First-principles data

* GeSc2Se2Te2 (space group Imm2): LDA a-axis lattice constant 5.536 Å, b-axis lattice constant 5.631 Å, cell parameter along the c axis 11.02 Å, volumetric mass density 5.564 g/cm³, average nearest-neighbor distance ⟨dNN⟩ 2.669 Å, min. Te–1NN distance 2.773 Å
* LuTbCr4 (space group F-43m): SevenNet-0 (machine-learned potential) frequency of the lowest Γ-point optical mode (negative values denote imaginary frequencies) 106.2 1/cm
* WGeSi (space group I4mm): GGA-PBE E_form -0.11 eV/atom
* ordered In0.75Ga0.25N (space group P3m1), +0.8% uniaxial deformation along [0001]: GGA-PBE mean strain normal to the load axis -0.205 %
* B1 InN: LDA incompressibility 189 GPa [measured: bulk modulus = 170 GPa]
* ordered GaP0.5As0.5 (space group Pmn21), +2% (001) biaxial strain, out-of-plane dimension fixed: r²SCAN reciprocal of the direction-averaged inverse hole effective mass 0.174 m₀, total energy per atom referenced to zero strain 9.402 meV atom⁻¹, ⟨σ∥⟩ (tension positive) 3.360 GPa
* RbMoRuAs2 (space group I-4m2), +0.8% uniaxial deformation along [110]: GGA-PBE a-axis lattice constant 3.899 Å, cell parameter along the c axis 15.47 Å, volumetric mass density 6.106 g/cm³, average nearest-neighbor distance ⟨dNN⟩ 2.741 Å, min. Rb–1NN distance 3.537 Å, longest center-to-vertex distance in the Rb coordination polyhedron 4.331 Å
* ZrPtS4 (space group P2/m), +1.2% uniaxial strain along [010]: PBE+D3(BJ) a-axis lattice constant 5.602 Å, b-axis lattice constant 3.651 Å, cell parameter along the c axis 5.809 Å, volumetric mass density 5.804 g/cm³, average nearest-neighbor distance ⟨dNN⟩ 2.452 Å, min. S–1NN distance 2.426 Å
* Al4P2AsSb (space group Pmm2): GFN1-xTB (tight binding) average volume per atom 22.3 Å³/atom
* fcc Ti, biaxially strained by +1.5% in the (110) plane: GGA-PBEsol DOS within ~0.2 eV of EF 1.674 states/eV per atom, average electron speed at the Fermi level 3.498 10⁵ m/s, total energy per atom referenced to zero strain 3.309 meV atom⁻¹, ⟨σ∥⟩ (tension positive) 2.713 GPa
* ordered InTe0.5Se0.5, ultrathin sheet, ε_biax = +2% in plane: PW91 (remark: without LO-TO splitting) highest Γ-point phonon frequency 195 1/cm
* ordered AlP0.5As0.5 (space group R3m), at 1 GPa: GGA-PBE average volume per atom 21.9 Å³/atom
* CuO (space group P42/mmc): GGA-PBE average volume per atom 11.2 Å³/atom [measured: CuO (C2/c): volume = 10.11 Å³/atom (diffraction)]
* TaGa3 (space group I4/mmm), biaxially strained by +1% in the (001) plane: PET-OMAD-S (machine-learned potential) (remark: without LO-TO splitting) highest Γ-point phonon frequency 205 1/cm
* B2 WMo (space group Pm-3m): WC DOS within ~0.4 eV of EF 0.547 states/eV per atom
* Y2AlN3 (space group R3): LDA (remark: doubtful) effective mass of electrons 0.72 m₀
* spinel CdCr2S4, biaxially strained by +0.75% in the (001) plane: GGA-PBE (remark: doubtful) reciprocal of the direction-averaged inverse hole effective mass 1.743 m₀
* PbSc2ZrO6 (space group R32): TPSS calculated direct band gap 2.394 eV
* LaScO3 (space group P3m1): AM05 effective mass of electrons 1.04 m₀
* AgGaO2 (space group P3m1): LDA frequency of the lowest Γ-point optical mode (negative values denote imaginary frequencies) 16.88 1/cm
* TaNbP2 (space group P-6): GGA-PBE (remark: doubtful: it includes the strain energy of another functional's geometry) E_form -0.43 eV/atom
* VSnS2Se2 (space group P3m1), +2.25% (0001) biaxial strain, out-of-plane dimension fixed: LDA DOS within ~0.2 eV of EF 0.351 states/eV per atom, spin polarization near EF 80.97 %, largest on-site spin moment 1.191 μ_B
* Mg3Ag4In (space group R-3m), +1% biaxial strain in the (0001) plane: r²SCAN calculated energy band gap 0.00 eV
* Ba2NCl (space group R-3m): PET-OMAD-S (machine-learned potential) E_form -1.39 eV/atom
* SbNbO4 (space group Cmmm): GGA-PBEsol effective mass of electrons 0.23 m₀
* ordered Ga0.5Al0.5Sb (space group Pmn21): GGA-PBE average volume per atom 30.1 Å³/atom
* InCrV2O8 (space group C2/m), -2% biaxial strain in the (001) plane: PET-OMat-S (machine-learned potential) total energy per atom referenced to zero strain 5.984 meV atom⁻¹, ⟨σ∥⟩ (tension positive) -3.600 GPa
* Fe3SeTe2 (space group P4mm), +1.5% uniaxial deformation along [100]: PBE+D3(BJ) average volume per atom 19.4 Å³/atom
* galena (PbS): optB86b-vdW average volume per atom 26.4 Å³/atom [measured: volume = 26.15 Å³/atom (diffraction)]
* CuSiSb2 (space group P4/mmm): AM05 (remark: doubtful) average electron speed at the Fermi level 10.06 10⁵ m/s
* Fe3Co3S8 (space group R-3m): GGA-PBE average volume per atom 14.6 Å³/atom
* Hf2ZrTiO8 (space group Pmm2): HSEsol calculated energy band gap 3.83 eV